DFT results

When Cd5SnS4Te2 (space group P3m1) is calculated with PET-OMat-S (machine-learned potential) (remark: without LO-TO splitting), the highest zone-center phonon frequency is 266 cm-1. When AgAl₄ (space group R3̄m) (uniaxial [112̄0] strain of +2%) is calculated with HSEsol, the volume is 16 Å³/atom. We ran DFT-PBEsol on TiTaNbC3 (space group P-3m1) and found that its lowest optical phonon at the zone centre (negative if imaginary) is 81.73 cm⁻¹, its resistivity from phonons at 300 K (in the basal plane) is 19.46 μΩ cm, its resistivity from phonons at 300 K (along c) is 20.84 μΩ cm, its electron-phonon coupling constant λ is 0.581 and its electrons' mean free path at 300 K is 5.265 nm. We ran hybrid DFT (HSE06) on L21 TiNi₂In and found that its formation energy is -0.4 eV/atom. In experiments on it, the formation enthalpy is -114 kJ/mol, or -0.2954 eV/atom (298 K, direct reaction calorimetry).